DFT-PBEsol run on RbLiO (P4/nmm) finished: mass per unit volume = 3.598 g/cm^3, mean nearest-neighbour distance = 2.281 Å, cell length a = 3.505 Å, mean Rb-site bond distance (CN = 8) = 2.843 Å
DFT-r2SCAN run on Br4CdCs2I2Mg (I4/mmm) finished: mass per unit volume = 4.535 g/cm^3, mean nearest-neighbour distance = 2.978 Å, cell length a = 7.792 Å, unit-cell parameter c = 11.77 Å, mean Cd-site bond distance (CN = 6) = 2.859 Å
DFT-r2SCAN run on Bi2S3 (P2_1/m) finished: mass per unit volume = 5.817 g/cm^3, mean nearest-neighbour distance = 2.695 Å, cell length a = 7.420 Å, unit cell dimension b = 4.038 Å, unit-cell parameter c = 9.807 Å, lattice angle β of the conventional cell = 92.44 °; vs observed: Bi2S3 (bismuthinite, stibnite type, Pnma): density 6.8081 g/cm³ (299 K, X-ray diffraction)
DFT-r2SCAN run on Cd2CoO3 (Cc) (remark: not the ground state) finished: mass per unit volume = 6.302 g/cm^3, mean nearest-neighbour distance = 2.035 Å, cell length a = 5.987 Å, unit cell dimension b = 10.41 Å, unit-cell parameter c = 5.936 Å, lattice angle β of the conventional cell = 109.0 °
r2SCAN+rVV10 run on InSb2ScSe6 (R3m) finished: mass per unit volume = 5.583 g/cm^3, mean nearest-neighbour distance = 2.748 Å, cell length a = 3.964 Å, unit-cell parameter c = 57.51 Å, mean first-shell distance at the Se site = 2.828 Å
DFT-PBEsol run on defect stannite ZnIn2Se4 (I-42m) finished: mass per unit volume = 5.468 g/cm^3, mean nearest-neighbour distance = 2.500 Å, cell length a = 5.738 Å, unit-cell parameter c = 11.27 Å, mean In-site bond distance (CN = 4) = 2.600 Å; vs observed: a = 5.711, c = 11.421 Å (powder X-ray diffraction); ZnIn2Se4 (defect chalcopyrite, I-4): density 5.44 g/cm³
DFT-r2SCAN run on In3Mg (I4/mmm) finished: mass per unit volume = 6.298 g/cm^3, mean nearest-neighbour distance = 3.205 Å, cell length a = 4.533 Å, unit-cell parameter c = 9.464 Å, mean Mg-site bond distance (CN = 12) = 3.253 Å
DFT-r2SCAN run on PdRuTi4 (P4/mmm) finished: mass per unit volume = 7.126 g/cm^3, mean nearest-neighbour distance = 2.690 Å, cell length a = 3.076 Å, unit-cell parameter c = 9.823 Å, mean Pd-site bond distance (CN = 12) = 2.844 Å